Simulation summary

WO3 (Pm-3m); DFT-r2SCAN (remark: without LO-TO splitting); highest Γ-point phonon frequency: 588 cm-1
CaPbZr2O6 (P4mm); SevenNet-0 (machine-learned potential) (remark: without LO-TO splitting); highest Γ-point phonon frequency: 768 cm-1
As₃Cd₄Cs (P4/mmm, #123); DFT-r2SCAN (remark: without LO-TO splitting); highest Γ-point phonon frequency: 185 cm-1
Sr2TaSnO6 (P4/mmm); SevenNet-0 (machine-learned potential) (remark: without LO-TO splitting); highest Γ-point phonon frequency: 613 cm-1
CsCl-type AlSc, -1% equibiaxial strain in (001); optB88-vdW (remark: without LO-TO splitting); highest Γ-point phonon frequency: 269 cm-1
Mo₄V (Fmmm, #69); PET-OMAD-S (machine-learned potential) (remark: without LO-TO splitting); highest Γ-point phonon frequency: 268 cm-1
Ga₃N₈PSc₄ (Pm, #6); PET-OMAD-S (machine-learned potential) (remark: without LO-TO splitting); highest Γ-point phonon frequency: 736 cm-1
As₂S₃ (C2/m, #12), lattice fixed to that of As₂Se₃; PBE+D3(BJ) (remark: without LO-TO splitting); highest Γ-point phonon frequency: 343 cm-1
IrNiSi₄ (P4/mmm, #123); DFT (LDA) (remark: without LO-TO splitting); highest Γ-point phonon frequency: 439 cm-1
Hg₂S₂SeZn (P3m1, #156), ε_[1-100] = -1%, uniaxial; Stillinger-Weber (force field) (remark: without LO-TO splitting); highest Γ-point phonon frequency: 423 cm-1
Se (P3₁21, #152), -1.5% equibiaxial strain in (0001); PET-OMat-S+D3(BJ) (machine-learned potential) (remark: without LO-TO splitting); highest Γ-point phonon frequency: 205 cm-1; vs expt.: unstrained Se (trigonal selenium, P3121): highest zone-centre phonon 237 cm⁻¹ (single crystal, A1, Raman)
O₃PbTi (R3m, #160); DFT-PBEsol (remark: without LO-TO splitting); highest Γ-point phonon frequency: 564 cm-1; vs expt.: O3PbTi (tetragonal, P4mm): highest zone-centre phonon 794 cm⁻¹ (single crystal, A1(LO3) mode, Raman)
ordered Ca₀.₅Sr₀.₅ZrO₃ (Cmmm, #65); SevenNet-0+D3(BJ) (machine-learned potential) (remark: without LO-TO splitting); highest Γ-point phonon frequency: 762 cm-1
MgO₃Ti (C2/m, #12), +4.5% equibiaxial strain in (001); DFT-PBEsol (remark: without LO-TO splitting); highest Γ-point phonon frequency: 783 cm-1; vs expt.: unstrained MgO3Ti (R-3): highest zone-centre phonon 714 cm⁻¹ (powder, 293 K, Raman spectroscopy)
BaSi₂ (P4₁32, #213), lattice fixed to that of SrSi₂; DFT-PBE (remark: without LO-TO splitting); highest Γ-point phonon frequency: 405 cm-1; vs expt.: BaSi2 (orthorhombic, Pnma): highest zone-centre phonon 486 cm⁻¹ (film, Raman microscopy)
SnBeS2 (Cm); MACE-MPA-0+D3(BJ) (machine-learned potential) (remark: without LO-TO splitting); highest Γ-point phonon frequency: 487 cm-1
hcp Ti; DFT (LDA) (remark: without LO-TO splitting); highest Γ-point phonon frequency: 212 cm-1
CuPt-ordered InGaP2 (R3m), -2% biaxial strain in the (0001) plane; PET-OMAD-S (machine-learned potential) (remark: without LO-TO splitting); highest Γ-point phonon frequency: 354 cm-1; vs expt.: unstrained InGaP2 (alloy, F-43m): highest zone-centre phonon 372 cm⁻¹ (infrared transmission)
N₃Ti₂Zr (P-3m1, #164), pressurized to 7.5 GPa; DFT-r2SCAN (remark: without LO-TO splitting); highest Γ-point phonon frequency: 607 cm-1
ZrO2 (P42/nmc); DFT-PBE (remark: without LO-TO splitting); highest Γ-point phonon frequency: 619 cm-1; vs expt.: highest zone-centre phonon 648 cm⁻¹ (tetragonal, powder, Raman spectroscopy)
ordered Ge₀.₅Sn₂.₅N₄ (Pm, #6); MACE-MPA-0 (machine-learned potential) (remark: without LO-TO splitting); highest Γ-point phonon frequency: 736 cm-1
Br₄CuIn (R-3m, #166); MACE-MPA-0 (machine-learned potential) (remark: without LO-TO splitting); highest Γ-point phonon frequency: 305 cm-1
monoclinic InSe (C2/m); PET-OMat-S+D3(BJ) (machine-learned potential) (remark: without LO-TO splitting); highest Γ-point phonon frequency: 209 cm-1; vs expt.: InSe (gamma (layered), R3m): highest zone-centre phonon 227 cm⁻¹ (Raman)
AlCuSSe (R3m, #160); DFT-r2SCAN (remark: without LO-TO splitting); highest Γ-point phonon frequency: 533 cm-1
PSc (Fm-3m, #225), lattice fixed to that of ScAs; PET-MAD-S 1.6 (machine-learned potential) (remark: without LO-TO splitting); highest Γ-point phonon frequency: 239 cm-1
NiSi₂ (Fm-3m, #225); DFT-PBE (remark: without LO-TO splitting); highest Γ-point phonon frequency: 313 cm-1
BrCd₂Sb (P3m1, #156); SevenNet-0 (machine-learned potential) (remark: without LO-TO splitting); highest Γ-point phonon frequency: 177 cm-1
ordered CoGe₀.₂₅Si₀.₇₅ (P2₁, #4); PET-OMat-S (machine-learned potential) (remark: without LO-TO splitting); highest Γ-point phonon frequency: 419 cm-1
FeSe, ultrathin sheet, isotropic in-plane strain of +0.5%; DFT-PBEsol (remark: doubtful; without LO-TO splitting); highest Γ-point phonon frequency: 344 cm-1
rock salt SrTe, +1.6% equibiaxial strain in (001); DFT-PBEsol (remark: without LO-TO splitting); highest Γ-point phonon frequency: 129 cm-1
C₆Si₅Sn (C2, #5); SevenNet-0 (machine-learned potential) (remark: without LO-TO splitting); highest Γ-point phonon frequency: 831 cm-1
As₂Ga₃P (Cm, #8), ε_[010] = -1%, uniaxial; MACE-MPA-0 (machine-learned potential) (remark: without LO-TO splitting); highest Γ-point phonon frequency: 338 cm-1